With r2SCAN, we obtain for HfSnO₄ in Cmmm, no. 65 (remark: doubtful: it includes the strain energy of another functional's geometry) an E_form of -2.89 eV per atom.
With PBE+U, we obtain for RbNiSbO4 in R-3 a largest atomic spin magnetic moment of 1.790 μ_B.
Calculations on Cu₂InAlO₄ in Imm2, no. 44 (-2% equibiaxial strain in (100)) with PBEsol yield a lattice parameter a of 3.115 Å, a lattice parameter b of 22.30 Å, a c-axis lattice parameter of 5.310 Å, a ρ of 5.995 g/cm^3, an average nearest-neighbor distance of 1.856 Å and a shortest center-to-vertex distance in the In coordination polyhedron of 2.129 Å.
With PBEsol, we obtain for a sheet of H2MnO2 a net magnetization of 1.00 μB per atom.
With PBE, we obtain for MgLuIn3Zn3 in P-4m2 a D(E) averaged from about 0.2 eV below to about 0.2 eV above EF of 0.368 states/eV per atom.
Calculations on Cs2Ag2TiTe4 in P42/mcm with PET-MAD-S 1.6 (machine-learned potential) yield a single-crystal elastic constant C44 of 11.21 GPa, a Voigt-Reuss-Hill Poisson ratio ν_VRH of 0.283, a polycrystalline P-wave velocity of 2.530 km/s, a transverse wave speed cT in a polycrystalline solid of 1.391 km/s and a Debye temperature ΘD from the average sound velocity of 140.0 K.
In experiments on HfO2 (monoclinic, P21/c), the formation enthalpy is -1144.7 kJ/mol (298 K). Calculations on anatase HfO₂ in I4₁/amd, no. 141 with LDA yield an E_form of -3.96 eV per atom.
As measured, unstrained MoP (P-6m2) has a highest zone-centre phonon of 409 cm⁻¹ (single crystal, Raman at room temperature). With PBEsol, we obtain for WC-type MoP (uniaxial strain ε = -1% along [11-20]) (remark: without LO-TO splitting) an ω_max(Γ) of 415 cm-1.
With PET-MAD-S 1.6 (machine-learned potential), we obtain for BeCd₄Zn₃Te₈ in Pm, no. 6 (-2% equibiaxial strain in (100)) an energy relative to the unstrained structure of 5.713 meV atom⁻¹ and an average in-plane stress (σxx + σyy)/2 (tensile > 0) of -1.511 GPa.
Calculations on WMoIrPt in Pmm2, no. 25 (uniaxial strain ε = +1% along [001]) with SCAN yield a mean atomic volume of 14.6 A^3/atom.
Calculations on SbSn₂ in P2, no. 3 with r2SCAN (remark: doubtful) yield a D(E) averaged from about 0.4 eV below to about 0.4 eV above EF of 0.459 states/eV per atom.
Calculations on ZrSnS3Se in P3m1 with r2SCAN+D3(BJ) yield a computed minimum direct band gap of 1.598 eV.
With PBE, we obtain for Ba₂PtAuAs₂ in P-6m2, no. 187 (+0.75% equibiaxial strain in (11-20)) a mean atomic volume of 27.6 A^3/atom.
With HSE06, we obtain for ReWS₃Se in P3m1, no. 156 a computed band gap of 0.00 eV.
Calculations on GeSi₇C₈ in P3m1, no. 156 with GFN1-xTB (tight binding) yield a min. optical phonon freq. at Γ (imag. as negative) of 83.06 cm-1.
Calculations on CoCuAl₂ in P4/mmm, no. 123 with PBE yield a net magnetization of 0.12 μB per atom.